DFT results

sodium gold selenide NaAuSe (space group Pmma); DFT-r2SCAN; net magnetic moment μ 0.00 μ_B/atom
CaAlVO5 (space group C2/c); r2SCAN+rVV10; calculated band gap 2.56 eV
sodium zinc oxide Na6ZnO4 (space group P63mc); DFT-r2SCAN; average volume per atom 12.9 Å³ per atom
GeIrSe (space group P21/c); r2SCAN+rVV10; crystal density 10.61 g/cm^3; atomization energy per atom 5.29 eV per atom
La2Cd3Sn3O12 (space group P1); DFT-r2SCAN; average volume per atom 13.2 Å³ per atom
Bi3SIBr2 (space group C2/m); r2SCAN+rVV10; average volume per atom 34.3 Å³ per atom
SO2Cl2 (space group Fdd2); DFT-HSE06; calculated band gap 5.22 eV
potassium rhodium phosphide K2RhP2 (space group Cmcm), no spin; r2SCAN+rVV10; E_form -0.36 eV per atom
Th2PbBiPo2 (space group P-4m2); r2SCAN+rVV10; calculated band gap 0.00 eV
cubic carnegieite AlNaSiO4; r2SCAN, of the electrons alone, at long wavelengths; birefringence magnitude 0.000; index of refraction 1.493; vs measured: AlNaSiO4 (nepheline, P63): size of the birefringence = 0.005 (single crystal, at 589 nm), refractive index = 1.537 (at 589 nm)
MoTeSe2 (space group P-6m2); r2SCAN+rVV10; largest principal plasma frequency 6.32 eV; average basal-plane plasma frequency ωpl 6.32 eV
dolomite-type BaSnB2O6; r2SCAN+rVV10; crystal density 4.86 g/cm^3; E_compound − E_competing phases -5 meV/atom; atomization energy per atom 6.20 eV per atom
lithium chloride LiCl (space group P42/mnm); DFT-r2SCAN; average volume per atom 21.3 Å³ per atom; vs measured: LiCl (Fm-3m): volume = 17.00 Å³/atom (diffraction)
lead lanthanum selenide PbLa2Se4 (space group I-42d); r2SCAN+rVV10; crystal density 7.04 g/cm^3; E_compound − E_competing phases 9 meV/atom; atomization energy per atom 5.06 eV per atom
calcium platinum silicide CaPt3Si2 (space group P6/mmm); DFT-r2SCAN; crystal density 11.10 g/cm^3; atomization energy per atom 5.65 eV per atom; density of states at the Fermi level 0.52 per eV per atom
indium zirconium bromide In2ZrBr6 (space group I4/m); r2SCAN+rVV10 with independent particles and HSE06's gap; ε∞ (IPA) 5.03; Abbe number (νd) 10.3; spread of the absorption onset energy E_onset between polarisations 0.03 eV; theoretical maximum solar cell efficiency for a film 500 nm thick 2.2 %; absorption coefficient at 589 nm 0.00 per μm
potassium bismuth hafnium oxide KBiHf2O6 (space group R3); DFT-r2SCAN; average volume per atom 14.1 Å³ per atom
BiBaPo2Te (space group P21/m), wavelength: 633, thickness: 10; DFT-r2SCAN; b* 8; CIELAB chroma C*ab 9; planar-surface αs 39 %; T_vis (daylight, 10 nm thick film) 59 %; width of the spectral range with hyperbolic behavior 1.12 eV; reflectance difference between polarizations at 633 nm 41 points
yttrium chloride YCl3 (space group P63/m); DD-RSH-CAM with spin-orbit coupling; calculated band gap 6.67 eV
RbBiCl2F2 (space group P21/m); DFT-HSE06; calculated minimum vertical gap between the valence and conduction bands 5.21 eV
LiMgH3 (space group R3c); DFT-r2SCAN; average volume per atom 9.3 Å³ per atom
tin iodide SnI2 (space group P-3m1); optB86b-vdW; E_form -0.52 eV per atom; vs measured: SnI2 (C2/m): formation enthalpy = -34 kcal/mol
lead thorium telluride PbThTe (space group P4/nmm); linear response in PBEsol; electron-phonon coupling constant λ 0.18
rhenium osmium silicide Re2OsSi2 (space group I4/mmm); DFT-PBEsol; crystal density 15.68 g/cm^3; density of states at the Fermi level 0.32 per eV per atom
NbSiAs (space group P4/nmm); phonons alone in r2SCAN, at 300 K; mean free path of conduction electrons at 300 K with the r2SCAN meta-GGA 13.3 nm
K2HfCl6 (space group Fm-3m); r2SCAN+rVV10; calculated band gap 4.42 eV
SrZnPF (space group P4/nmm); DFT-r2SCAN; calculated band gap 1.18 eV
KSbCl2F2 (space group P21/m); DFT-r2SCAN; E_form -2.10 eV per atom
KAgTe (space group P63/mmc); DFT-HSE06; calculated minimum vertical gap between the valence and conduction bands 1.42 eV
strontium copper silicide SrCu2Si2 (space group I4/mmm), compare: mixture; DFT (LDA); calculated LDA band gap 0.00 eV
PdLi2SiO4 (space group P4/nmm); DFT-r2SCAN; net magnetic moment μ 0.00 μ_B/atom
SrMg2Ga2 intermetallic (space group I4/mmm); DFT-PBEsol; E_form -0.35 eV per atom